Relaxed structures from a DFT study of interstitial F in LiNbO3 (R3c)

They can include metastable forms and reference structures, such as a clean host or a free molecule. Learned potentials proposed many of the starting structures, and made any amorphous part.

A periodic cell (FLi16Nb16O48, charge +3), relaxed in r2SCAN with forces of up to 0.46 eV/Å left:
81
Lattice="-5.1376 -8.8986 0 -10.2753 0 0 -5.1376 -2.9662 -9.2559" pbc="T T T"
Li -15.425 -11.781 -9.204
Li -15.393 -2.971 -9.245
Nb -10.301 -6.016 -8.57
Nb -17.964 -10.36 -8.492
Nb -12.874 -10.403 -8.493
Nb -15.399 -5.913 -8.523
O -14.373 -7.293 -7.691
O -14.729 -4.378 -7.67
O -6.708 -2.858 -7.663
O -14.521 -10.573 -7.563
O -9.364 -10.559 -7.623
O -17.254 -8.854 -7.596
O -12.132 -8.856 -7.62
O -9.269 -7.328 -7.646
O -11.911 -6.123 -7.616
O -6.788 -6.133 -7.636
O -9.505 -4.452 -7.616
O -11.803 -2.822 -7.608
Li -15.374 -8.85 -7.118
Li -12.86 -4.421 -7.015
Li -10.254 -8.952 -6.886
Li -7.6 -4.478 -6.902
Nb -12.833 -7.544 -6.256
Nb -7.792 -7.39 -6.26
Nb -10.209 -3.227 -6.304
Nb -5.153 -2.952 -6.229
O -11.317 -4.474 -5.429
O -13.756 -3.232 -5.37
O -10.933 -10.317 -5.314
O -13.892 -8.841 -5.342
O -8.716 -8.764 -5.337
O -16.31 -7.622 -5.315
O -11.209 -7.603 -5.293
O -13.654 -5.981 -5.347
O -8.366 -5.882 -5.312
O -6.178 -4.305 -5.349
O -8.622 -3.127 -5.275
O -11.113 -1.645 -5.031
Li -5.28 -5.872 -4.661
Li -2.835 -1.532 -4.694
Li -7.677 -1.486 -4.592
Li -10.249 -5.96 -4.537
Nb -12.964 -4.711 -4.072
Nb -15.479 -8.669 -3.956
Nb -10.263 -8.88 -3.875
Nb -7.673 -4.404 -3.862
O -10.915 -2.516 -3.84
O -12.136 -2.858 -3.266
O -11.919 -9.078 -2.973
O -14.674 -7.306 -2.989
O -9.573 -7.347 -3.009
O -11.841 -5.805 -3.028
O -6.65 -5.784 -3.026
O -9.343 -4.643 -2.99
O -4.199 -4.579 -2.987
O -7.015 -2.867 -2.969
O -4.074 -1.351 -3.036
F -9.142 -1.21 -2.998
O -6.732 -9.027 -2.934
Li -5.066 -2.959 -2.359
Li -7.698 -7.327 -2.265
Li -12.796 -7.422 -2.208
Li -10.073 -3.026 -2.075
Nb -10.264 -5.931 -1.577
Nb -5.125 -5.933 -1.543
Nb -7.569 -1.435 -1.496
Nb -2.59 -1.424 -1.541
O -11.151 -1.696 -0.762
O -13.503 -8.826 -0.683
O -11.279 -7.274 -0.695
O -6.125 -7.268 -0.686
O -13.738 -6.09 -0.659
O -8.602 -6.144 -0.669
O -10.918 -4.367 -0.727
O -5.839 -4.351 -0.697
O -3.521 -2.857 -0.746
O -8.656 -2.794 -0.72
O -8.413 -8.838 -0.645
O -5.934 -1.591 -0.609
Li -7.758 -4.452 -0.027
Li -12.785 -4.432 -0.049

A periodic cell (FLi16Nb16O48, charge +6, atomic moments summing to 0.8 μB), relaxed in r2SCAN with forces of up to 0.36 eV/Å left:
81
Lattice="-5.1376 -8.8986 0 -10.2753 0 0 -5.1376 -2.9662 -9.2559" pbc="T T T"
Li -15.177 -11.781 -9.057
Nb -17.841 -10.668 -8.874
Nb -15.244 -5.893 -8.565
Nb -12.791 -10.315 -8.547
Nb -10.2 -6.03 -8.47
O -12.159 -8.749 -7.668
O -11.922 -6.082 -7.7
O -9.572 -4.416 -7.699
O -14.716 -4.333 -7.657
O -11.788 -2.897 -7.68
O -14.413 -10.616 -7.627
O -14.484 -7.297 -7.559
O -6.789 -5.961 -7.604
O -6.491 -2.679 -7.633
O -17.339 -8.987 -7.496
O -9.287 -7.37 -7.498
O -9.039 -10.162 -7.327
Li -7.689 -4.187 -7.095
Li -15.333 -9.03 -6.89
Li -10.433 -8.854 -6.914
Li -12.81 -4.442 -6.907
O -8.025 -9.507 -6.504
Nb -7.613 -7.105 -6.412
Nb -12.904 -7.401 -6.253
Nb -10.246 -3.034 -6.207
Nb -5.135 -3.007 -6.125
O -15.982 -10.343 -5.355
O -13.691 -3.199 -5.382
O -8.529 -3.243 -5.389
O -13.808 -8.747 -5.319
O -16.419 -7.64 -5.315
O -11.118 -7.637 -5.317
O -13.494 -5.875 -5.326
O -6.091 -4.354 -5.273
O -11.236 -4.34 -5.287
O -10.904 -10.308 -5.235
O -8.437 -5.947 -5.219
Li -12.889 -10.426 -4.995
Li -12.652 -1.721 -4.733
Li -10.318 -5.942 -4.595
Li -15.363 -5.925 -4.538
Nb -15.524 -8.811 -3.973
Nb -10.588 -8.793 -3.856
Nb -12.857 -4.471 -3.92
Nb -7.706 -4.492 -3.908
F -8.848 -9.781 -3.813
O -14.758 -7.347 -3.052
O -12.215 -8.964 -2.969
O -9.659 -7.39 -2.987
O -6.723 -5.789 -2.982
O -11.821 -5.747 -2.957
O -4.237 -4.696 -3.029
O -9.372 -4.592 -2.965
O -7.009 -2.883 -3.002
O -12.317 -2.84 -3.043
O -9.444 -1.491 -3.046
O -6.716 -9.067 -2.893
Li -12.941 -7.236 -2.496
Li -10.501 -3.045 -2.421
Li -7.727 -7.449 -2.295
Li -5.204 -3.258 -2.31
Nb -8.003 -1.585 -1.902
O -5.009 -1.206 -1.918
Nb -5.118 -5.967 -1.575
Nb -10.182 -5.849 -1.608
Nb -2.547 -1.509 -1.541
O -5.883 -1.512 -0.967
O -13.634 -8.982 -0.652
O -8.288 -8.83 -0.664
O -11.178 -7.336 -0.651
O -6.085 -7.301 -0.692
O -13.694 -6.218 -0.723
O -8.549 -6.097 -0.701
O -5.743 -4.346 -0.723
O -3.531 -2.88 -0.651
O -11.181 -1.748 -0.691
O -10.934 -4.429 -0.609
O -8.626 -2.88 -0.643
Li -12.836 -4.517 -0.389
Li -0.165 -0.073 -0.06
Li -7.571 -4.46 -0.002

A periodic cell (FLi16Nb16O48, charge -2, atomic moments summing to 0.9 μB), relaxed in r2SCAN with forces of up to 0.15 eV/Å left:
81
Lattice="-5.1376 -8.8986 0 -10.2753 0 0 -5.1376 -2.9662 -9.2559" pbc="T T T"
Li -15.369 -3.084 -9.232
Li -10.288 -2.983 -9.189
Nb -17.939 -10.405 -8.586
Nb -12.8 -10.419 -8.547
Nb -15.481 -6.04 -8.462
Nb -10.226 -5.982 -8.547
O -7.129 -6.134 -7.986
O -14.257 -7.434 -7.868
O -11.942 -6.137 -7.662
O -14.487 -10.625 -7.634
O -9.345 -10.556 -7.614
O -17.231 -8.882 -7.551
O -12.109 -8.95 -7.583
O -9.352 -7.353 -7.592
O -9.596 -4.452 -7.625
O -14.759 -4.429 -7.649
O -11.832 -2.87 -7.646
O -6.706 -2.904 -7.642
Li -15.289 -8.975 -7.046
Li -7.724 -4.478 -6.994
Li -10.233 -8.937 -6.871
Li -12.831 -4.482 -6.94
F -15.836 -6.463 -6.407
Nb -12.856 -7.403 -6.291
Nb -7.603 -7.387 -6.338
Nb -5.068 -2.971 -6.277
Nb -10.28 -2.994 -6.205
O -13.98 -8.741 -5.391
O -8.796 -8.716 -5.357
O -13.5 -5.888 -5.364
O -8.331 -5.844 -5.363
O -16.121 -10.408 -5.291
O -10.988 -10.346 -5.338
O -11.254 -7.615 -5.319
O -11.24 -4.391 -5.331
O -13.698 -3.169 -5.33
O -8.602 -3.127 -5.313
O -6.105 -4.225 -5.241
O -6.435 -7.821 -4.859
Li -7.725 -10.332 -4.631
Li -10.24 -5.999 -4.642
Li -5.119 -5.895 -4.615
Li -7.691 -1.483 -4.595
Nb -10.268 -8.979 -3.988
Nb -7.674 -4.463 -3.958
Nb -15.376 -8.949 -3.888
Nb -12.812 -4.489 -3.886
Li -7.638 -7.534 -3.22
O -11.969 -9.113 -3.03
O -14.705 -7.422 -2.979
O -9.593 -7.399 -3.046
O -11.849 -5.867 -3.013
O -6.694 -5.829 -3.021
O -4.233 -4.702 -3.031
O -9.368 -4.649 -3.006
O -9.281 -1.442 -3.009
O -4.121 -1.394 -3.046
O -6.769 -9.253 -2.884
O -12.146 -3.015 -2.945
O -7.027 -2.952 -2.937
Li -12.795 -7.467 -2.304
Li -5.101 -3.011 -2.317
Li -10.248 -3.013 -2.188
Nb -10.163 -5.983 -1.649
Nb -5.165 -5.986 -1.574
Nb -7.687 -1.514 -1.597
Nb -2.574 -1.495 -1.549
O -3.677 -2.929 -0.807
O -13.516 -8.836 -0.688
O -6.064 -7.379 -0.658
O -11.24 -7.276 -0.674
O -8.552 -6.164 -0.684
O -13.744 -6.096 -0.679
O -10.904 -4.453 -0.694
O -5.872 -4.467 -0.69
O -8.764 -2.786 -0.656
O -6.05 -1.676 -0.658
O -8.44 -8.947 -0.607
O -11.199 -1.739 -0.643
Li -12.805 -4.424 -0.181
Li -7.763 -4.408 -0.043

A periodic cell (FLi16Nb16O48, charge +1), relaxed in r2SCAN with forces of up to 0.23 eV/Å left:
81
Lattice="-5.1376 -8.8986 0 -10.2753 0 0 -5.1376 -2.9662 -9.2559" pbc="T T T"
Li -10.217 -2.974 -9.221
Li -5.152 -2.97 -9.242
Nb -15.36 -5.923 -8.555
Nb -10.24 -5.935 -8.564
Nb -17.956 -10.379 -8.522
Nb -12.795 -10.375 -8.549
O -14.485 -10.575 -7.673
O -17.21 -8.836 -7.673
O -12.125 -8.839 -7.672
O -14.376 -7.292 -7.675
O -9.25 -7.296 -7.674
O -11.901 -6.116 -7.66
O -6.772 -6.127 -7.704
O -14.71 -4.376 -7.655
O -9.573 -4.397 -7.662
O -6.683 -2.85 -7.676
O -11.84 -2.835 -7.651
O -9.355 -10.538 -7.646
Li -7.672 -4.478 -7.064
Li -15.319 -8.905 -6.943
Li -10.265 -8.876 -6.927
Li -12.808 -4.455 -6.914
Nb -7.624 -7.488 -6.297
Nb -12.815 -7.415 -6.25
Nb -10.232 -2.94 -6.232
Nb -5.079 -2.943 -6.239
O -8.32 -5.87 -5.477
O -16.061 -10.312 -5.351
O -10.955 -10.337 -5.372
O -13.818 -8.772 -5.372
O -8.657 -8.776 -5.359
O -11.132 -7.615 -5.359
O -13.472 -5.872 -5.359
O -11.257 -4.311 -5.379
O -16.266 -7.574 -5.342
O -6.078 -4.34 -5.333
O -13.716 -3.139 -5.337
O -8.568 -3.138 -5.326
Li -10.267 -5.931 -5.05
Li -12.827 -10.332 -4.655
Li -15.31 -5.934 -4.619
Li -12.801 -1.499 -4.597
Nb -7.633 -4.595 -4.103
Nb -15.372 -8.881 -3.919
Nb -10.231 -8.919 -3.925
Nb -12.786 -4.467 -3.902
O -9.507 -5.115 -3.364
O -11.929 -9.102 -3.057
O -4.219 -4.643 -3.052
F -6.79 -2.868 -3.102
O -4.091 -1.405 -3.066
O -6.766 -9.088 -3.04
O -14.703 -7.341 -3.033
O -11.893 -5.841 -2.973
O -6.694 -5.809 -3.047
O -12.107 -2.922 -3.035
O -9.193 -1.312 -3.031
O -9.569 -7.507 -2.921
O -8.94 -3.973 -2.698
Li -12.833 -7.425 -2.335
Li -7.67 -7.433 -2.264
Li -5.026 -2.984 -2.311
Li -10.322 -2.729 -2.234
Nb -10.279 -5.994 -1.567
Nb -5.084 -5.917 -1.592
Nb -2.559 -1.476 -1.616
Nb -7.668 -1.379 -1.569
O -5.804 -4.375 -0.752
O -13.523 -8.791 -0.701
O -8.351 -8.85 -0.716
O -11.249 -7.344 -0.698
O -6.101 -7.284 -0.733
O -13.704 -6.094 -0.693
O -8.578 -6.118 -0.736
O -10.894 -4.399 -0.735
O -3.531 -2.855 -0.738
O -11.14 -1.667 -0.736
O -5.985 -1.639 -0.738
O -8.609 -2.736 -0.649
Li -12.783 -4.415 -0.032
Li -7.686 -4.435 -0.035

A periodic cell (FLi16Nb16O48, charge +5), relaxed in r2SCAN with forces of up to 0.39 eV/Å left:
81
Lattice="-5.1376 -8.8986 0 -10.2753 0 0 -5.1376 -2.9662 -9.2559" pbc="T T T"
Li -10.221 -3.003 -9.254
Nb -12.814 -10.35 -8.615
Nb -17.947 -10.274 -8.557
Nb -15.178 -5.885 -8.611
Nb -10.233 -5.927 -8.511
Li -7.659 -4.346 -7.869
O -11.919 -6.148 -7.662
O -14.576 -4.35 -7.726
O -9.317 -10.538 -7.583
O -12.157 -8.907 -7.561
O -17.22 -8.789 -7.598
O -14.392 -7.293 -7.649
O -9.126 -7.246 -7.631
O -9.566 -4.405 -7.597
O -11.88 -2.855 -7.621
O -6.646 -2.78 -7.647
O -14.386 -10.636 -7.513
Li -15.282 -8.907 -6.995
Li -10.277 -8.852 -6.939
O -6.536 -5.601 -6.944
Li -12.82 -4.5 -6.879
Nb -10.463 -2.956 -6.313
Nb -5.039 -2.931 -6.34
Nb -7.737 -7.494 -6.215
Nb -12.807 -7.362 -6.228
Li -12.748 -10.176 -5.895
O -6.156 -4.753 -5.801
O -13.907 -8.687 -5.41
O -10.926 -10.455 -5.297
O -16.097 -10.348 -5.331
O -8.664 -8.79 -5.284
O -11.156 -7.693 -5.314
O -13.472 -5.858 -5.318
O -11.233 -4.361 -5.297
O -13.77 -3.216 -5.282
O -16.335 -7.568 -5.226
O -8.513 -5.969 -5.2
O -8.643 -3.098 -5.021
Li -15.291 -5.951 -4.617
Li -10.395 -6.027 -4.567
Li -12.847 -1.548 -4.559
O -8.292 -1.948 -4.268
Nb -15.438 -8.78 -4.018
Nb -10.295 -8.942 -3.878
Nb -7.795 -4.763 -3.935
Nb -12.812 -4.476 -3.877
O -9.236 -1.616 -3.2
O -11.97 -9.135 -2.964
O -14.653 -7.455 -2.969
O -9.627 -7.432 -2.96
O -6.655 -5.926 -3.019
O -4.227 -4.726 -3.012
O -12.14 -2.962 -2.956
O -4.116 -1.394 -3.019
O -6.692 -9.175 -2.947
O -11.801 -5.821 -2.95
O -9.311 -4.688 -2.903
F -6.799 -3.22 -2.888
Li -12.816 -7.417 -2.362
Li -7.707 -7.513 -2.289
Li -10.294 -3.105 -2.305
Li -5 -3.046 -2.279
Nb -5.133 -5.965 -1.578
Nb -2.575 -1.5 -1.625
Nb -7.61 -1.405 -1.565
Nb -10.297 -5.976 -1.519
O -8.693 -2.86 -0.759
O -13.521 -8.901 -0.669
O -8.377 -8.893 -0.662
O -6.101 -7.353 -0.722
O -13.687 -6.17 -0.681
O -8.573 -6.128 -0.688
O -3.59 -2.852 -0.696
O -6.01 -1.683 -0.664
O -11.232 -7.372 -0.613
O -5.755 -4.472 -0.632
O -10.953 -4.441 -0.595
O -11.301 -1.756 -0.488
Li -12.875 -4.453 -0.356
Li -7.644 -4.465 -0.012
Li -0.027 -0.03 -0.022

A periodic cell (FLi16Nb16O48, charge +4, atomic moments summing to 0.9 μB), relaxed in r2SCAN with forces of up to 0.41 eV/Å left:
81
Lattice="-5.1376 -8.8986 0 -10.2753 0 0 -5.1376 -2.9662 -9.2559" pbc="T T T"
Li -15.385 -2.964 -9.242
Nb -10.317 -6.049 -8.592
Nb -12.854 -10.393 -8.5
Nb -17.969 -10.348 -8.498
Nb -15.39 -5.909 -8.512
O -14.358 -7.298 -7.692
O -9.435 -4.486 -7.651
O -14.725 -4.375 -7.652
O -6.7 -2.844 -7.657
O -14.51 -10.565 -7.557
O -9.359 -10.561 -7.617
O -17.26 -8.855 -7.586
O -12.11 -8.85 -7.62
O -9.271 -7.328 -7.648
O -11.898 -6.111 -7.59
O -6.774 -6.146 -7.626
O -11.778 -2.807 -7.603
Li -15.381 -8.849 -7.144
Li -12.854 -4.401 -7.033
Li -10.241 -8.954 -6.875
Li -7.543 -4.497 -6.902
Nb -10.145 -3.271 -6.416
Nb -12.826 -7.571 -6.273
Nb -7.8 -7.389 -6.257
Nb -5.14 -2.946 -6.225
O -13.691 -6.011 -5.353
O -11.291 -4.441 -5.418
O -10.922 -10.315 -5.309
O -13.901 -8.862 -5.33
O -8.734 -8.749 -5.328
O -16.319 -7.638 -5.3
O -11.224 -7.596 -5.284
O -8.357 -5.874 -5.311
O -6.182 -4.285 -5.349
O -13.732 -3.232 -5.349
O -8.647 -3.119 -5.271
O -11.146 -1.718 -4.946
Li -5.32 -5.862 -4.689
Li -2.876 -1.505 -4.677
Li -7.674 -1.5 -4.591
Li -10.238 -5.953 -4.537
Nb -12.992 -4.77 -4.116
Nb -10.277 -8.871 -3.864
Nb -15.44 -8.63 -3.943
Nb -7.679 -4.398 -3.862
O -10.983 -2.617 -3.885
O -12.132 -2.854 -3.239
O -11.952 -9.083 -2.985
O -14.645 -7.291 -2.971
O -9.582 -7.345 -3.003
O -11.839 -5.792 -3.038
O -6.646 -5.778 -3.031
O -9.349 -4.635 -2.992
O -4.197 -4.587 -2.992
O -7.022 -2.859 -2.97
F -9.23 -1.274 -2.981
O -4.066 -1.332 -3.024
O -6.699 -9.064 -2.934
Li -5.057 -2.949 -2.387
Li -7.699 -7.322 -2.285
Li -12.774 -7.417 -2.196
Li -10.038 -3.032 -2.041
Nb -10.263 -5.919 -1.577
Nb -5.128 -5.926 -1.544
Nb -7.571 -1.434 -1.496
Nb -2.597 -1.388 -1.509
O -3.526 -2.85 -0.759
O -13.5 -8.823 -0.681
O -11.292 -7.257 -0.702
O -6.129 -7.264 -0.692
O -8.605 -6.14 -0.664
O -10.91 -4.354 -0.725
O -5.859 -4.346 -0.704
O -8.653 -2.788 -0.704
O -11.163 -1.69 -0.737
O -8.432 -8.811 -0.633
O -13.746 -6.08 -0.65
O -5.943 -1.585 -0.594
Li -12.777 -4.414 -0.056
Li -10.304 -8.786 -0.014
Li -7.782 -4.451 -0.038

A periodic cell (FLi38Nb38O114, charge -1), relaxed in r2SCAN:
191
Lattice="7.7065 10.3818 4.6279 12.8441 -1.4831 -4.6279 -5.1376 11.8649 -4.6279" pbc="T T T"
Li 7.704 10.38 -9.247
O 8.389 8.952 -7.672
O 6.125 10.479 -7.682
O 8.58 11.692 -7.684
Li 7.73 13.373 -6.956
Li 5.141 8.892 -6.914
Li 10.273 8.904 -6.927
Nb 10.283 5.943 -6.233
Nb 2.571 10.383 -6.235
Nb 7.682 10.38 -6.231
Nb 10.294 14.82 -6.222
O 9.288 4.581 -5.362
O 6.812 5.757 -5.359
O 11.957 5.807 -5.351
O 9.589 7.486 -5.364
O 1.575 9.02 -5.36
O 6.707 9.016 -5.364
O 11.846 9.038 -5.354
O -0.891 10.211 -5.361
O 9.37 10.23 -5.378
O 1.892 11.923 -5.365
O 7.005 11.922 -5.353
O 12.159 11.931 -5.364
O 4.158 13.489 -5.371
O 9.276 13.452 -5.369
O 6.841 14.66 -5.373
O 9.599 16.376 -5.372
O 11.853 17.924 -5.368
O 12.092 2.963 -5.329
O 4.445 7.466 -5.349
O 4.234 10.19 -5.34
O 11.959 14.634 -5.321
Li 10.27 2.971 -4.602
Li 7.699 7.425 -4.62
Li 12.829 7.48 -4.6
Li 0.007 11.87 -4.616
Li 5.13 11.864 -4.623
Li 10.275 11.87 -4.624
Li 7.709 16.324 -4.63
Li 12.843 16.311 -4.622
Li 2.555 7.415 -4.53
Nb 12.924 4.481 -4.008
Nb 10.279 -0.013 -3.93
Nb 7.706 4.452 -3.918
Nb 0.008 8.909 -3.914
Nb 5.107 8.875 -3.888
Nb 10.25 8.927 -3.923
Nb -2.582 13.337 -3.919
Nb 7.706 13.345 -3.926
Nb 12.845 13.344 -3.909
Nb 2.592 13.353 -3.928
Nb 10.282 17.796 -3.92
Nb 15.414 17.795 -3.916
O 8.596 -0.191 -3.051
O 8.702 3.088 -3.055
O 13.934 3.141 -3.097
O 11.207 4.169 -3.11
O 8.419 5.99 -3.058
O 6.14 7.519 -3.057
O 8.568 8.741 -3.055
O 16.077 10.442 -3.057
O 0.682 10.465 -3.06
O 10.958 10.477 -3.067
O 3.561 11.969 -3.054
O 0.906 13.179 -3.053
O 1.071 16.397 -3.081
O 5.827 1.542 -3.048
O 10.969 1.491 -3.027
O 3.56 3.081 -3.039
O 6.031 4.279 -3.044
O 3.209 5.975 -3.014
O 1.016 7.577 -3.038
O 11.186 7.618 -2.971
O -1.68 8.725 -3.047
O 3.476 8.655 -2.984
O 13.735 8.674 -3.05
O 5.813 10.432 -3.04
O -1.582 11.979 -3.047
O 8.691 11.987 -3.047
O 13.829 11.972 -3.036
O 6.028 13.174 -3.049
O 11.167 13.177 -3.043
O 16.299 13.172 -3.046
O -1.887 14.856 -3.028
O 3.288 14.876 -3.04
O 8.391 14.889 -3.047
O 13.536 14.883 -3.031
O 6.121 16.427 -3.025
O 11.268 16.428 -3.047
O 16.406 16.434 -3.042
O 3.458 17.626 -3.03
O 8.606 17.62 -3.044
O 13.732 17.616 -3.043
O 10.968 19.33 -3.041
O 13.132 5.989 -2.89
Li 0.036 5.913 -2.487
Li 7.721 1.484 -2.306
Li 10.34 5.896 -2.35
Li 15.479 5.937 -2.286
Li 5.11 5.957 -2.307
Li 2.564 10.34 -2.311
Li 7.692 10.383 -2.305
Li 12.836 10.37 -2.307
Li 0.016 14.839 -2.314
Li 5.148 14.827 -2.292
Li 10.271 14.824 -2.297
Li 15.418 14.831 -2.295
Li 7.707 19.279 -2.291
Nb -0.024 2.971 -1.607
Nb 5.141 2.955 -1.605
Nb 10.312 2.987 -1.639
Nb 7.727 7.412 -1.613
Nb 12.826 7.433 -1.553
Nb 17.997 7.419 -1.617
Nb 0.004 11.878 -1.612
Nb 5.14 11.86 -1.613
Nb 10.282 11.86 -1.607
Nb 15.408 11.853 -1.607
Nb 2.566 16.31 -1.608
Nb 7.707 16.311 -1.607
Nb 12.841 16.314 -1.602
Nb 5.137 20.758 -1.598
Nb 2.507 7.349 -1.458
O 1.367 5.812 -1.082
O 6.768 6.02 -0.751
O 4.304 7.174 -0.798
O 1.86 9.063 -0.848
O 9.594 13.405 -0.759
O 1.872 0.047 -0.725
O 4.144 1.596 -0.732
O 1.664 2.767 -0.741
O 6.822 2.785 -0.737
O 4.449 4.485 -0.717
O 9.621 4.52 -0.745
O 14.524 7.249 -0.723
O 9.381 7.251 -0.707
O 7.016 8.944 -0.74
O 17.293 8.947 -0.739
O 12.116 9.013 -0.724
O 4.156 10.503 -0.728
O 9.284 10.493 -0.739
O 14.417 10.494 -0.729
O 19.549 10.475 -0.748
O 1.672 11.726 -0.724
O 6.818 11.683 -0.74
O 11.953 11.709 -0.721
O 17.084 11.679 -0.729
O 4.454 13.405 -0.735
O 14.736 13.404 -0.731
O 1.582 14.947 -0.723
O 6.717 14.951 -0.728
O 11.849 14.953 -0.722
O 4.25 16.132 -0.729
O 9.378 16.139 -0.721
O 1.88 17.849 -0.728
O 7.032 17.852 -0.721
O 4.144 19.393 -0.724
O 1.688 20.583 -0.733
O 11.843 6.092 -0.633
Li 2.54 4.402 -0.041
Li 7.742 4.432 0.006
Li 5.137 8.879 -0.023
Li 10.268 8.907 0.02
Li 15.417 8.901 0.014
Li 7.718 13.341 0.004
Li 2.572 13.351 0.017
Li 12.852 13.35 0.016
Li 5.141 17.795 0.013
F 2.199 7.103 0.576
Nb 5.198 5.918 0.687
Nb 10.274 5.934 0.728
Nb 2.559 10.375 0.68
Nb 7.712 10.371 0.703
Nb 12.83 10.38 0.714
Nb 5.128 14.826 0.706
Nb 10.272 14.826 0.712
O 8.564 14.574 1.503
O 5.838 7.482 1.566
O 10.96 7.477 1.608
O 8.706 9.006 1.579
O 13.827 9.015 1.584
O 3.593 9.073 1.582
O 6.039 10.205 1.583
O 11.161 10.217 1.601
O 8.391 11.893 1.582
O 6.109 13.45 1.577
O 5.824 16.367 1.584
O 3.666 5.634 1.718
Li 7.711 7.416 2.328
Li 5.124 11.853 2.315
Li 10.262 11.868 2.334
